First-principles data

We ran optB88-vdW on Ti5W (space group Cmmm) and found that its computed bandgap energy is 0.00 eV.
We ran r²SCANh on Mg2SCl2 (space group R-3m) and found that its computed bandgap energy is 5.41 eV.
We ran HSE06 hybrid DFT on RbCdCl3 (space group P6_3/mmc) ((10-10) plane strained biaxially by -0.75%) and found that its computed bandgap energy is 4.92 eV.
We ran DFT-LDA on CuSc4AlTe8 (space group P-42m) and found that its computed bandgap energy is 0.69 eV.
When PN (space group C2/m) is calculated with rev-vdW-DF2 (remark: doubtful), the computed bandgap energy is 1.74 eV.
When LuInSe2 (space group R-3m) is calculated with DFT (PBEsol), the computed bandgap energy is 0.33 eV.
We ran WC on Zn7Al (space group P-6m2) and found that its computed bandgap energy is 0.00 eV.
When Li2O (space group P4_2/mnm) (input structure in space group P42/mnm) is calculated with DFT-LDA, the computed bandgap energy is 3.42 eV. Measurements on Li2O (Fm-3m) find a band gap of 8.0 eV.
We ran HSE06 hybrid DFT on MgIn2Se2Te2 (space group P1) and found that its computed bandgap energy is 1.93 eV.
We ran HSE06 hybrid DFT on antifluorite Na2O and found that its computed bandgap energy is 3.52 eV.
We ran HSE06 hybrid DFT on Ca6SnPbNF (space group F-43m) and found that its computed bandgap energy is 0.64 eV.
We ran HSEsol on CuIn3P2Se2 (space group P-4m2) and found that its computed bandgap energy is 0.78 eV.
We ran mTASK on SrSnHgO2I2 (space group Cm) and found that its computed bandgap energy is 2.87 eV.
When Tl2NaIrF6 (space group Fm-3m) (in the K2NaIrF6 lattice) is calculated with HSE06 hybrid DFT, the computed bandgap energy is 3.72 eV.
When ordered W0.5Mo0.5S2 (space group P-6m2) (-3% uniaxial deformation along [11-20]) is calculated with revPBE0, the computed bandgap energy is 2.16 eV. Experiment gives unstrained W0.5Mo0.5S2 (alloy, P63/mmc) a band gap of 1.4 eV (photoluminescence at ambient conditions).
When Cs2GeF2Cl4 (space group I4/mmm) ((001) plane strained biaxially by +3%) is calculated with DD-PBE0, the computed bandgap energy is 7.03 eV.
When Mg4ZnS3Se2 (space group R3m) ((0001) plane strained biaxially by +0.5%) is calculated with LDA+U, the computed bandgap energy is 2.43 eV.
We ran r²SCAN+D3(BJ)-ATM on In2GaAl2Sb5 (space group R3m) (at 1 GPa) and found that its computed bandgap energy is 0.31 eV.
We ran SCAN+rVV10 on In2Bi2Se5 (space group P-3m1) and found that its computed bandgap energy is 0.00 eV.
We ran DD-RSH-CAM on AgGaTe2 (space group I-42d) (+1.2% shear, axes [100] and [001]) and found that its computed bandgap energy is 1.35 eV. When unstrained AgGaTe2 (I-42d) is measured, the band gap is 1.32 eV.
We ran DFT (PBEsol) on Zr5RuAl4 (space group P4/mmm) and found that its computed bandgap energy is 0.00 eV.
We ran HSE06 hybrid DFT on B3N2Sb (space group P3m1) and found that its computed bandgap energy is 0.00 eV.
We ran DFT (PBEsol) on MgCdC2N4 (space group R-3m) (2 + 2 superlattice) and found that its computed bandgap energy is 2.58 eV.
We ran HSE06 hybrid DFT on SrHg3F8 (space group Pm-3m) and found that its computed bandgap energy is 3.61 eV.